Simulation summary

PBE predicts that cubic tin(IV) nitride (Sn₃N₄) [I4̄3d, cubic] has a calculated lowest direct band-gap energy E_dir of 0.246 eV. As measured, Sn3N4 (γ, spinel, Fd-3m) has a band gap of 1.55 eV.

HSE06 predicts that a two-dimensional crystal of aluminium nitride (AlN) (+0.8% equibiaxial in-plane strain) has a calculated lowest direct band-gap energy E_dir of 4.772 eV.

PBEsol gives rhombohedral lanthanum aluminum oxide ((0001)-plane biaxial strain: +2%, cell clamped out of plane) a calculated lowest direct band-gap energy E_dir of 3.996 eV. Experimentally, unstrained LaAlO3 (R-3c) has a band gap of 5.6 eV (single crystal, optical measurement).

GW (G₀W₀@LDA) gives TiO2 [Fm-3m] (on the lattice of ZrO2) a calculated lowest direct band-gap energy E_dir of 2.374 eV. When unstrained TiO2 (anatase, I41/amd) is measured, the smallest direct gap is 3.5 eV.

r2SCAN predicts that rutile MnF2 [P42/mnm] has a calculated lowest direct band-gap energy E_dir of 3.075 eV. In the lab, it shows a band gap of 9.0 eV (rutile).

PBE0@PBE gives SnGe7S2Se6 [Pm] (-1.6% biaxial strain in the (001) plane) a calculated lowest direct band-gap energy E_dir of 1.816 eV.

PBEsol predicts that orthorhombic GaInN₂ [Cmmm, orthorhombic] has a calculated lowest direct band-gap energy E_dir of 0.478 eV. In the lab, In0.5Ga0.5N (alloy, wurtzite, P63mc) shows a band gap of 1.75 eV (film, 295 K, optical absorption).

r2SCAN predicts that orthorhombic Pb₂ZrSnO₆ [Amm2, orthorhombic] (at 9 GPa) has a calculated lowest direct band-gap energy E_dir of 3.349 eV.

HSE06@PBE predicts that tetragonal GeSiO₄ [I4₁md, tetragonal] (uniaxial [110] strain of +1%, laterally clamped) has a calculated lowest direct band-gap energy E_dir of 4.880 eV.

LDA gives trigonal Ge₂As₂Te₅ [P3̄m1, trigonal] a calculated lowest direct band-gap energy E_dir of 0.271 eV.

PBE0@PBE predicts that orthorhombic GaAlB₂N₄ [Pmm2, orthorhombic] has a calculated lowest direct band-gap energy E_dir of 4.962 eV.

HSE06@PBE gives monoclinic strontium dialuminate (SrAl₄O₇) [C2/c, monoclinic] a calculated lowest direct band-gap energy E_dir of 5.588 eV. Experimentally, SrAl4O7 (C2/c) has an optical gap of 5.11 eV (powder, doped with 15% Dy3+, combustion synthesis, UV absorption).

TPSS gives tetragonal PbTi₂SnO₆ [P4/mmm, tetragonal] a calculated lowest direct band-gap energy E_dir of 1.272 eV.

HSE06@PBE predicts that rhombohedral GaAlAsSb [R3m, rhombohedral] ((0001) in-plane biaxial strain of +1.5%) has a calculated lowest direct band-gap energy E_dir of 0.906 eV.

WC predicts that trigonal PbHgSeTe [P3m1, trigonal] (in the PbCdSeTe lattice) has a calculated lowest direct band-gap energy E_dir of 0.631 eV.

PBE0 gives tetragonal cuprous sulfide (ε_[110] = +1%, uniaxial) a calculated lowest direct band-gap energy E_dir of 2.564 eV. When Cu2S (γ (chalcocite), P21/c) is measured, the smallest direct gap is 1.83 eV (film, 300 K, transmission and reflection).